With PBEsol+DMFT at 600 K with a fixed double counting, paramagnetic, we obtain for YNi4As2 in P42/mnm a band gap of the paramagnetic state from DMFT of 0.0 eV, a DMFT mass enhancement 1/Z of 1.4, a Sommerfeld constant per formula unit calculated within DMFT of 15.1 mJ/(mol K²), a largest DMFT instantaneous local moment m_inst along the spin quantisation axis of 1.00 Bohr magnetons and a largest long-lived local moment along one axis in paramagnetic DMFT of 0.1 Bohr magnetons.
With PBEsol+DMFT at 600 K, paramagnetic, we obtain for NiCsO2 in C2/m (double counting: following, kelvin: 600) a band gap of the paramagnetic state from DMFT of 1.5 eV, a largest long-lived local moment along one axis in paramagnetic DMFT of 1.1 Bohr magnetons and a largest DMFT instantaneous local moment m_inst along the spin quantisation axis of 1.35 Bohr magnetons.
Measurements on AlFe2B2 (Cmmm) find a band gap of 0 eV (metallic, no gap). With PBEsol+DMFT at 600 K with a fixed double counting, paramagnetic, we obtain for AlFe2B2 MAB phase a band gap of the paramagnetic state from DMFT of 0.0 eV, a DMFT mass enhancement 1/Z of 2.3, a Sommerfeld constant per formula unit calculated within DMFT of 27.5 mJ/(mol K²), a largest DMFT instantaneous local moment m_inst along the spin quantisation axis of 1.80 Bohr magnetons and a largest long-lived local moment along one axis in paramagnetic DMFT of 0.8 Bohr magnetons.
Calculations on NiCoFe2Se8 in P-1 (double counting: fixed, kelvin: 600) with PBEsol+DMFT at 600 K with a fixed double counting, paramagnetic yield a band gap of the paramagnetic state from DMFT of 0.0 eV, a DMFT mass enhancement 1/Z of 1.9, a Sommerfeld constant per formula unit calculated within DMFT of 42.5 mJ/(mol K²), a largest long-lived local moment along one axis in paramagnetic DMFT of 0.7 Bohr magnetons and a largest DMFT instantaneous local moment m_inst along the spin quantisation axis of 1.62 Bohr magnetons.
Calculations on AlNiFeTi in P4/nmm (double counting: fixed, kelvin: 600) with PBEsol+DMFT at 600 K with a fixed double counting, paramagnetic yield a band gap of the paramagnetic state from DMFT of 0.0 eV, a DMFT mass enhancement 1/Z of 1.3, a Sommerfeld constant per formula unit calculated within DMFT of 7.3 mJ/(mol K²), a largest long-lived local moment along one axis in paramagnetic DMFT of 0.2 Bohr magnetons and a largest DMFT instantaneous local moment m_inst along the spin quantisation axis of 1.66 Bohr magnetons.
Calculations on Mn2Li4P3 in Imm2 (double counting: fixed, kelvin: 600) with PBEsol+DMFT at 600 K with a fixed double counting, paramagnetic yield a band gap of the paramagnetic state from DMFT of 0.0 eV, a largest long-lived local moment along one axis in paramagnetic DMFT of 3.7 Bohr magnetons and a largest DMFT instantaneous local moment m_inst along the spin quantisation axis of 3.88 Bohr magnetons.
Calculations on VCs2Br6 in I4/mmm (u: 7.0, double counting: following, kelvin: 600) with PBEsol+DMFT at 600 K with U = 7 eV, paramagnetic yield a band gap of the paramagnetic state from DMFT of 0.0 eV, a largest long-lived local moment along one axis in paramagnetic DMFT of 1.1 Bohr magnetons and a largest DMFT instantaneous local moment m_inst along the spin quantisation axis of 1.75 Bohr magnetons.
With PBEsol+DMFT at 600 K with a fixed double counting, paramagnetic, we obtain for Co3CuSe4 in I-42m (double counting: fixed, kelvin: 600) a band gap of the paramagnetic state from DMFT of 0.0 eV, a DMFT mass enhancement 1/Z of 2.9, a Sommerfeld constant per formula unit calculated within DMFT of 67.8 mJ/(mol K²), a largest long-lived local moment along one axis in paramagnetic DMFT of 1.3 Bohr magnetons and a largest DMFT instantaneous local moment m_inst along the spin quantisation axis of 1.89 Bohr magnetons.